Computed values

| crystal | symmetry | case | method | remark | result | measured |
|---|---|---|---|---|---|---|
| Sb3TeS2 | No. 164 | - | r2SCAN+D3(BJ) | - | E_f -0.2 eV per atom | - |
| MnFeAu4Ga2 | P4/mmm | - | DFT-HSE06 | - | magnetic moment per atom 1.0 μ_B/atom | - |
| WC-type zirconium monotelluride | - | -1.2% strain applied along the [11-20] axis | DFT-PBEsol | - | average volume per atom 23 Å³/atom | unstrained ZrTe (P-6m2): volume 23.68 Å³/atom (diffraction) |
| C20H10N2 | No. 2 | P = 4 GPa | r2SCAN+rVV10 | - | effective mass of electrons 2.00 m0 | - |
| NiAs-type vanadium monosulfide | - | P = 7.5 GPa | AM05 | - | density of states N(E) averaged over approximately E_F ± 0.2 eV 0.658 states/eV per atom; average Fermi velocity 4.057 10⁵ m/s | - |
| LiCa2AgCl6 | No. 146 | - | PET-OMat-S (machine-learned potential) | - | average volume per atom 25 Å³/atom | - |
| In3AlGa2P3Sb3 | No. 157 | P31m ordered phase, 33% dissimilar pairs | N12 | doubtful: the gap is so narrow that the bands may be crossed or inverted | calculated E_g 0.1 eV | - |
| BaAu2Si | No. 160 | - | MACE-MPA-0 (machine-learned potential) | - | E_f -0.4 eV per atom | - |
| Fe2Co5Ni | No. 139 | - | PBEsol+SOC | - | density of states N(E) averaged over approximately E_F ± 0.2 eV 1.050 states/eV per atom; maximum site-projected spin moment 2.535 μ_B; largest orbital moment magnitude on any atom 0.071 μ_B | - |
| Pt5AgSi | No. 123 | - | SG4 | - | E_f -0.3 eV per atom | - |
| Ti2Ir7 | No. 69 | - | SevenNet-l3i5 (machine-learned potential) | without LO-TO splitting | highest Γ-point phonon frequency 224 cm⁻¹ | - |
| CH8AsN3O4 | P21/c | - | rVV10 | - | calculated E_g 3.5 eV | - |
| YMnPdGe2 | No. 119 | same cell size and shape as YMnNiGe2 | PBEsol+DMFT | - | calculated E_g 0.0 eV | - |
| Co2NiSn | No. 123 | - | DFT (LDA) | - | density of states N(E) averaged over approximately E_F ± 0.2 eV 1.373 states/eV per atom; average Fermi velocity 1.516 10⁵ m/s; spin polarization near E_F -63.02 %; maximum site-projected spin moment 0.882 μ_B | - |
| C8H24Ga2N2 | No. 14 | - | DD-RSH-CAM | - | calculated minimum direct band gap 8.738 eV | - |
| LuFeGa5 | No. 123 | - | DFT-HSE06 | doubtful: it includes the strain energy of another functional's geometry | E_f -0.2 eV per atom | - |